First-principles data

When orthorhombic Al4GeS7 [Pmn21, #31] is calculated with TASK, the calculated Eg is 3.8 eV.
We ran G0W0 with spin-orbit coupling on triclinic WTe3O12 [P-1, #2] and found that its calculated Eg is 3.8 eV.
Measurements on CoLaGe3 (I4mm) find a band gap of 0 eV (a metal, no gap). We ran r2SCAN on tetragonal CoLaGe3 [I4mm, #107] and found that its calculated Eg is 0.0 eV.
When tetragonal ordered Cd0.5Zn0.5Te [I-42d, #122] is calculated with HSE06, the calculated Eg is 1.9 eV.
We ran HSE06 on monoclinic Tl4Si5O12 [C2/c, #15] and found that its calculated Eg is 4.1 eV.
In the lab, Ga2Te3 (defect zincblende, F-43m) shows a band gap of 1.35 eV. When monoclinic gallium sesquitelluride (Ga2Te3) [Cc, #9] is calculated with DD-r2SCANH with spin-orbit coupling, the calculated Eg is 1.3 eV.
Measurements on TaInSr2O6 (P21/c) find a band gap of 3.84 eV (powder, diffuse reflectance). When tetragonal TaInSr2O6 [I4/m, #87] is calculated with HSE06, the calculated Eg is 6.0 eV.
When monoclinic ordered CuGaTe1.5S0.5 [C2, #5] is calculated with r2SCAN, the calculated Eg is 0.8 eV.